{"compound": "FeB-type hafnium monosilicide", "system": "+2% [100] uniaxial strain", "method": "DFT (LDA)", "DOS within ~0.2 eV of EF [states/eV per atom]": 0.243}
{"compound": "HgZn2S3", "space_group": "P3m1", "method": "DFT-PBEsol", "me* [m0]": 0.10}
{"compound": "V3Al2N", "space_group": "P4132", "system": "+1% biaxial strain in the (001) plane", "method": "DFT-PBEsol", "mean atomic volume [Å3/atom]": 11.9}
{"compound": "SnHfO4", "space_group": "Cm, monoclinic", "method": "DFT-r2SCAN", "low-frequency dielectric constant": 10.5}
{"compound": "NiCo3Fe4", "space_group": "P4/mmm, tetragonal", "system": "shear strain of +2.25% between the [100] and [001] directions", "method": "DFT-PBEsol", "nearest-neighbor distance averaged over all atoms [Å]": 2.404, "min. Co–1NN distance [Å]": 2.396, "longest Co–neighbour distance in the first coordination sphere [Å]": 2.449}
{"compound": "Sn6GeC9", "space_group": "R3m", "method": "PET-MAD-S 1.6 (machine-learned potential)", "mean atomic volume [Å3/atom]": 15.2}
{"compound": "PtCoGe2", "space_group": "P21, monoclinic", "method": "DFT-PBE", "calculated E_gap [eV]": 0.00}
{"compound": "wurtzite aluminium arsenide", "lab value": "AlAs (F-43m): smallest direct gap = 3.0 eV (300 K)", "method": "PBE0@PBE", "calculated minimum direct energy gap [eV]": 3.118}
{"compound": "InAu2", "space_group": "P63/mmc, hexagonal", "system": "under 10 GPa pressure", "method": "DFT-r2SCAN", "lattice parameter a [Å]": 4.684, "c-axis length [Å]": 5.617, "ρ [g/cm³]": 15.83, "nearest-neighbor distance averaged over all atoms [Å]": 2.739}
{"compound": "MoTaN2", "space_group": "P-3m1, trigonal", "system": "(10-10) plane strained biaxially by +0.8%", "method": "DFT-PBE", "mean atomic volume [Å3/atom]": 10.6}
{"compound": "antifluorite Cu2Se", "space_group": "Fm-3m", "lab value": "Cu2Se (F-43m): volume = 16.60 Å³/atom (diffraction)", "method": "SevenNet-l3i5 (machine-learned potential)", "mean atomic volume [Å3/atom]": 16.3}
{"compound": "Zr4GeO10", "space_group": "R-3m", "method": "rigid-ion Morse (force field)", "single-crystal elastic constant C44 [GPa]": 231.2, "Poisson's ratio (Hill)": 0.299, "speed of sound (longitudinal, polycrystalline) [km/s]": 8.765, "S-wave velocity of the polycrystalline material [km/s]": 4.693, "Debye temperature (elastic) [K]": 709.6}
{"compound": "niobium(IV) sulfide (NbS2)", "system": "two-dimensional (2D) nanosheet, in-plane εxx = εyy = +2%", "method": "DFT-PBE", "remark": "without LO-TO splitting", "ω_max(Γ) [cm-1]": 370}
{"compound": "cinnabar-type HgSe", "space_group": "P3121", "system": "+4.5% biaxial strain in the (10-10) plane", "lab value": "unstrained HgSe (F-43m): band gap = 0.0 eV (zero-gap material)", "method": "GW (G0W0@PBE)", "calculated minimum direct energy gap [eV]": 1.264}
{"compound": "LiNbO3", "space_group": "Pm-3m", "lab value": "LiNbO3 (point group 3m, R3c): density = 4.7 g/cm³ (single crystal)", "method": "DFT-PBE", "ρ [g/cm³]": 3.974, "nearest-neighbor distance averaged over all atoms [Å]": 2.140, "lattice parameter a [Å]": 3.953, "shortest interatomic distance involving Nb [Å]": 1.977}
{"compound": "Ni3Mn2O7", "space_group": "Cmc21", "method": "PBE+U", "formation energy from the elements [eV per atom]": -1.34}
{"compound": "cubic perovskite silver tantalate", "system": "-3% (001) biaxial strain, out-of-plane dimension fixed", "method": "DFT (LDA)", "remark": "doubtful", "directionally averaged hole effective mass (harmonic mean) [m0]": 0.795}
{"compound": "SnGe4Si", "space_group": "C2", "method": "PET-OMAD-S (machine-learned potential)", "modulus of rigidity (Hill average) [GPa]": 32.35, "Young's modulus (Voigt–Reuss–Hill average) [GPa]": 80.75, "Poisson's ratio (Hill)": 0.248, "empirically predicted hardness HV [GPa]": 4.885, "speed of sound (longitudinal, polycrystalline) [km/s]": 4.128, "S-wave velocity of the polycrystalline material [km/s]": 2.390}
{"compound": "ordered SnSe1.25S0.75", "space_group": "Cm, monoclinic", "system": "+4.5% [001] uniaxial strain", "method": "r2SCAN+D3(BJ)", "remark": "doubtful", "mean electronic dielectric constant ε∞": 8.316, "n∞ (orientational average)": 2.884}
{"compound": "NiCo2FeB2", "space_group": "Cm, monoclinic", "system": "(010) plane strained biaxially by +1%", "method": "DFT-PBEsol", "calculated E_gap [eV]": 0.00}
{"compound": "ordered W0.5Mo0.5Co3", "space_group": "P4/mmm, tetragonal", "method": "DFT-PBE", "DOS within ~0.2 eV of EF [states/eV per atom]": 0.723, "spin polarisation near the Fermi level [%]": -12.58, "maximum site-projected spin moment [Bohr magnetons]": 0.340}
{"compound": "NaAg2PS4", "space_group": "I-42m", "system": "-1.2% uniaxial strain along [001]", "method": "MACE-MPA-0 (machine-learned potential)", "elastic strain energy [meV/atom]": 0.143, "axial stress under uniaxial loading (tensile positive) [GPa]": -0.172}
{"compound": "ZrO2", "space_group": "Pca21", "system": "-1.5% biaxial strain in the (001) plane", "lab value": "unstrained ZrO2 (Pca21): volume = 11.28 Å³/atom (diffraction)", "method": "DFT (LDA)", "mean atomic volume [Å3/atom]": 10.7}
{"compound": "manganese orthotitanate (Mn2TiO4)", "space_group": "Fd-3m, cubic", "system": "under 10 GPa pressure", "lab value": "Mn2TiO4 (α, P4122) at ambient pressure: ordered moment = 4.9 μB (for Mn, Mn I site, neutron diffraction)", "method": "DFT-PBEsol", "maximum site-projected spin moment [Bohr magnetons]": 3.893}